Simulation summary

formula & symmetry & theory & remark & result & experiment \\
\hline
Hf$_5$Te$_4$ & I4/m & r²SCAN & - & theoretical density 10.69 g/cm3; energy relative to competing phases 27 meV/atom; atomisation energy per atom 5.26 eV per atom; total DOS at the Fermi energy 0.58 per eV per atom & - \\
Rb2LiNiF6 & C2/m & r2SCAN+U & - & calculated minimum direct band gap 0.32 eV & - \\
SrSc2ThO6 & I-42m & r²SCAN & - & calculated band gap 4.27 eV & - \\
Ag3Au2In5Se10 & P1 & r2SCAN+rVV10 & - & volume 27.3 Å³/atom & - \\
Sr$_2$CrO$_3$ & Imm2 & r2SCAN+U & - & theoretical density 5.12 g/cm3; energy relative to competing phases 18 meV/atom & - \\
AgBI$_4$ & P$\bar{4}$2c & r2SCAN+rVV10 & - & ΔH$_f$ -0.12 eV per atom & - \\
NiMn2VO6 & R-3 & r2SCAN+rVV10 & - & calculated band gap 0.00 eV & - \\
CaCu5-type YNi$_5$ & - & GGA-PBE & - & ΔH$_f$ -0.33 eV per atom & formation enthalpy = -0.3534 eV/atom (298 K, experimental value quoted from Pasturel et al.) \\
TiCuSiH & P4/nmm & r²SCAN & - & K$_0$ 155 GPa & - \\
Ti$_3$Ta$_2$Ge$_3$ & P6$_3$/mcm & r²SCAN & - & theoretical density 9.01 g/cm3; energy relative to competing phases 25 meV/atom; atomisation energy per atom 5.78 eV per atom; total DOS at the Fermi energy 0.65 per eV per atom & - \\
KHg$_4$F$_5$ & I4/mmm & r²SCAN & - & magnetic moment per atom 0.00 μ_B/atom & - \\
GdCoSi$_2$ & Cmcm & r²SCAN & - & highest magnetic moment on any atom 7.08 μB; μ$_{0M}$ 0.00 T; absolute value of the spin polarization at E$_F$ 0.0 %; energy by which FM order is favored over the best competing order -12 meV per magnetic atom & - \\
Cs$_2$ZnMn$_2$Se$_4$ & P4$_2$/nnm & r2SCAN+rVV10 & - & max. AM spin splitting 0.45 eV; average altermagnetic spin splitting 0.064 eV; energy by which the lowest altermagnetic ordering is favored over its best non-AM competitor 0.2 meV per magnetic atom & - \\
Sr2CaSnSe4 & Cmmm & r2SCAN+rVV10 & - & volume 28.6 Å³/atom & - \\
SrI2 & Pnma & r²SCAN & - & theoretical density 4.31 g/cm3; atomisation energy per atom 3.39 eV per atom & SrI2 (Pbca): density = 4.5 g/cm³ (single crystal, approximate), cohesive energy = 225.5 kcal/mol \\
antimony pentafluoride & P6$_3$/mmc & r2SCAN+rVV10 & - & volume 15.7 Å³/atom & - \\
Rb2CrTiCl6 & C2/m & r2SCAN+U+rVV10 & - & volume 26.1 Å³/atom & - \\
copper bismuth oxide & I4cm & r²SCAN & - & calculated minimum direct band gap 1.50 eV & - \\
Y2MgCo & Pmn21 & GGA-PBE & - & ΔH$_f$ -0.05 eV per atom & - \\
sodium ferrite & Pna2$_1$ & r2SCAN+U & - & magnetic moment per atom 0.00 μ_B/atom & NaFeO2 (R-3m): saturation moment per atom = 1.25 μB (in a saturating field, pulsed-field magnetization to 25 T) \\
rubidium hexafluorohafnate & Fm$\bar{3}$m & r2SCAN+U & - & magnetic moment per atom 0.00 μ_B/atom & - \\
magnesium hexafluorosilicate & P312 & DD-r2SCANH & - & excess of the smallest direct bandgap over the fundamental bandgap at the DD-r2SCANH level 0.00 eV & - \\
hexagonal RuCsO₃ & P6̄m2, No. 187 & PET-OMat, on slabs that it relaxed and DFT didn't & - & weighted surface energy of the Wulff shape (slabs relaxed by MLIP only) 0.16 J/m2; A$_{hkl}$/A$_{total}$ of the dominant {hkl} form in the Wulff construction (MLIP-only slab relaxation) 82 %; flatness of the Wulff construction from ML-relaxed slabs without DFT relaxation 1; elongation of the equilibrium crystal shape from slabs relaxed only with a machine-learning interatomic potential 4.04; sphericity of the equilibrium crystal shape (MLIP-only slab relaxation) 0.76 & - \\
NaW$_2$O$_6$ & Immm & r2SCAN+U & the magnetic order is undecided & magnetic moment per atom 0.03 μ_B/atom & - \\